barium nickel uranium sulfide BaNiUS<sub>4</sub> (P-1, #2) by DFT-r2SCAN → formation energy from the elements -1.60 eV atom⁻¹
Ba2MgF6 (P-3m1) by DFT-HSE06 → theoretical min. direct gap 9.84 eV, theoretical E<sub>g</sub>^SOC 9.55 eV
intermetallic PdPt<sub>8</sub>Al<sub>2</sub> (C2/m, #12) by DFT-r2SCAN → N(E<sub>F</sub>) including spin-orbit coupling 0.64 per eV per atom
VBaOF<sub>5</sub> (Pbcm, #57) by DFT-HSE06 → theoretical bandgap energy 5.01 eV
intermetallic Y<sub>5</sub>ZrRh<sub>6</sub> (Immm, #71) by DFT-r2SCAN → ħω_p 4.30 eV, Fermi velocity v<sub>F</sub> (rms) 4.98 ×10⁵ m/s, ρλ 14.8 ×10⁻¹⁶ Ω m², ħω_p,min 4.12 eV, max. plasma freq. 4.40 eV, resistivity–mean free path product along the best axis 14.7 ×10⁻¹⁶ Ω m²
scandium hafnium nitride Sc<sub>2</sub>Hf<sub>3</sub>N<sub>4</sub> (P-3m1, #164) by DFT-r2SCAN → Sc 3d PDOS at E<sub>F</sub> (states/eV/Sc atom) 0.22, Hf 5d PDOS at E<sub>F</sub> (states/eV/Hf atom) 0.64, N 2p PDOS at E<sub>F</sub> (states/eV/N atom) 0.095
Ti<sub>4</sub>Rb<sub>2</sub>H<sub>3</sub>F<sub>21</sub> (P-1, #2) by DFT-r2SCAN → average Bader volume per Rb atom 25.8 Å³, average Bader volume per Ti atom 6.6 Å³, average Bader volume per H atom 1.1 Å³, average Bader volume per F atom 16.1 Å³
intermetallic BaCa<sub>2</sub>LaIr (P4/mmm, #123) by DFT-r2SCAN → K<sub>0</sub> 34 GPa
gadolinium manganese carbide Gd<sub>3</sub>Mn<sub>2</sub>C<sub>6</sub> (P6<sub>3</sub>/m, #176) by DFT-r2SCAN → K<sub>0</sub> 132 GPa
cesium sodium vanadium sulfide Cs<sub>2</sub>NaVS<sub>4</sub> (P2<sub>1</sub>/m, #11) by r2SCAN+rVV10 → formation energy from the elements -1.40 eV atom⁻¹
intermetallic SrLaMg<sub>4</sub>Pt<sub>2</sub> (Amm2, #38) by DFT-r2SCAN → formation energy from the elements -0.69 eV atom⁻¹
Sb2OF8 (P2/c) by r2SCAN+rVV10 → number of electrons in occupied 5s states per Sb atom 0.6, occupied Sb 5s band centre relative to the VBM -7.77 eV, number of electrons in occupied 5p states per Sb atom 0.9, occupied Sb 5p band centre relative to the VBM -4.28 eV, number of electrons in occupied 2p states per O atom 5.1, occupied O 2p band centre relative to the VBM -1.39 eV
nickel gallium phosphide Ni<sub>8</sub>GaP<sub>2</sub> (P-1, #2) by DFT-r2SCAN → reflectivity (450 nm) 48 %, reflectivity (550 nm) 52 %, reflectivity (633 nm) 55 %, reflectivity (650 nm) 56 %
Fe3Co (I4/mmm) by DFT-r2SCAN → Fe 3d PDOS at E<sub>F</sub> (states/eV/Fe atom) 0.30, Co 3d PDOS at E<sub>F</sub> (states/eV/Co atom) 0.22
strontium silver silicide Sr<sub>2</sub>AgSi (R3m, #160) by r2SCAN+rVV10 → interband ε<sub>2</sub> at 3 eV 4.7, interband ε<sub>2</sub> at 5 eV 3.8
Ni3Pt4Zn2 (C2/m) by DFT-r2SCAN → distance between nearest nickel atoms 2.54 angstrom, nearest-neighbour Ni–Zn distance 2.58 angstrom, nearest-neighbour Ni–Pt distance 2.60 angstrom
Ba4SrCa8 (R-3m) by DFT-r2SCAN (remark: metallic, and in good metals electrons carry most of the heat) → bulk modulus divided by modulus of rigidity 1.80, longitudinal sound velocity 3.07 km/s, sound velocity v<sub>T</sub> (shear mode) 1.74 km/s, mean sound speed 1.93 km/s, Debye temp. 156 K, lower limit of lattice thermal conductivity 0.27 W/m·K
K2AuInI6 (R3) by r2SCAN+rVV10 → EFG V<sub>zz</sub> (In) 3.21 ×10²¹ V/m², η of the EFG at In 0.00, modulus of the indium nuclear quadrupole coupling e²Qq/h 59.9 MHz, highest nuclear quadrupole resonance frequency of indium 9.99 MHz
scandium nickel germanide ScNiGe (Pnma, #62) by DFT-r2SCAN → average Bader volume per Sc atom 10.8 Å³, average Bader volume per Ni atom 15.7 Å³, average Bader volume per Ge atom 19.7 Å³
cesium lithium iridium oxide Cs<sub>3</sub>LiIrO<sub>4</sub> (C2/c, #15) by DFT-HSE06 → theoretical min. direct gap 2.55 eV
CoCu<sub>2</sub>GeSe<sub>4</sub> (I-42m, #121) by DFT-r2SCAN → average volume per atom 21.4 A^3/atom
Sc6Ga2ON (Fm-3m) by DFT-r2SCAN → σ<sub>abs</sub>/V for a small spherical nanoparticle in water at λ = 400–700 nm 15 μm²/μm³, σ<sub>abs</sub>/V for a small spherical nanoparticle in water at λ = 700–1350 nm 3.1 μm²/μm³
cesium terbium zinc selenide CsTbZnSe<sub>3</sub> (Cmcm, #63) by r2SCAN+rVV10 → average volume per atom 29.7 A^3/atom; vs expt.: volume 29.93 Å³/atom (153 K, diffraction)
intermetallic Sc<sub>2</sub>CoPdGa<sub>4</sub> (Amm2, #38) by DFT-r2SCAN → shear modulus 51.4 GPa, elastic modulus (E) 134 GPa, lateral contraction ratio ν 0.30, density 6.88 g/cc, bulk modulus of elasticity 113 GPa, A^U 1.2
thallium zinc chloride Tl<sub>2</sub>ZnCl<sub>4</sub> (P2<sub>1</sub>/m, #11) by r2SCAN+rVV10 → nearest-neighbour Zn–Cl distance 2.24 angstrom, nearest-neighbour Tl–Cl distance 3.12 angstrom
lithium manganese scandium sulfide Li<sub>2</sub>MnScS<sub>4</sub> (P2/m, #10) by DFT-r2SCAN → theoretical bandgap energy 0.00 eV
scandium ruthenium carbide Sc<sub>3</sub>RuC<sub>4</sub> (C2/m, #12) by DFT-r2SCAN → unscreened free-carrier plasma energy ħω_p 2.76 eV, lowest principal unscreened plasma frequency 1.81 eV, ħω of the lowest plasmon 10.81 eV, opaque-surface solar absorptance α<sub>sol</sub> 54 %, fraction of daylight transmitted by a 10-nm-thick film 28 %, hyperbolic bandwidth 0.12 eV
C<sub>4</sub>H<sub>6</sub>S<sub>3</sub> (P2<sub>1</sub>/c, #14) by r2SCAN + SOC → valence-band spin splitting 0.00 meV, k-linear spin-splitting coefficient of the valence band 0.00 eV Å, conduction-band spin splitting Δ<sub>c</sub> 0.00 meV, spin-splitting coefficient α for conduction electrons 0.00 eV Å
calcium gallium aluminum germanide Ca<sub>2</sub>Ga<sub>3</sub>Al<sub>4</sub>Ge (P-4m2, #115) by DFT-r2SCAN → CIELAB lightness L* 81, CIELAB a* 0.00, b* -3, C* (CIELAB color) 3
potassium rhodium telluride KRhTe<sub>2</sub> (P-3m1, #164) by r2SCAN+rVV10 shifted to the HSE06 gap → refractive index in the long-wavelength limit 3.47, optical permittivity ε<sub>opt</sub> 12.0, refractive index n (λ = 589 nm) 4.33, double refraction at long wavelengths 0.820, optical birefringence at 589 nm 2.007, threshold energy for direct absorption of 1 per micrometer 1.55 eV
NaCu2HgF8 (I422) by DFT-r2SCAN → magnetic moment per atom 0.08 μB per atom
Cs2BaHgF6 (Fm-3m) by DFT-r2SCAN → average volume per atom 22.3 A^3/atom